Computed values

compound	symmetry	theory	volume [Å³ per atom]	lab value
Ta₂NiH₃	Fd3̄m	DFT-r2SCAN	9.1	-
Gd₂TaO₅	P2₁/c	DFT-r2SCAN	15.4	-
AlCrO₄F	P4/n	r2SCAN+rVV10	10.7	-
Ga₂AlAs₃	Cc	DFT-r2SCAN	22.8	-
calcium chromite (CaCr₂O₄)	C2/m	r2SCAN+U	11.7	CaCr2O4 (Pmmn): volume = 11.79 Å³/atom (diffraction)
divanadium pentoxide (V₂O₅)	P2₁/m	r2SCAN+U+rVV10	13.2	V2O5 (Pmmn): volume = 12.80 Å³/atom (292 K, diffraction)
ordered FeSn₀.₅Ge₀.₅	P3̄m1	DFT-r2SCAN	19.3	-
BiRuO₄	P2₁	r2SCAN+rVV10	12.4	-
Sc₄Mg₃Ag₃	R3̄m	DFT-r2SCAN	20.7	-
La₂FeMoO₆	P2₁/c	DFT-HSE06	12.7	-
PdSc₂O₄	P4/ncc	DFT-r2SCAN	11.6	-
Zr3CoZn	P4/mmm	DFT-r2SCAN	18.8	-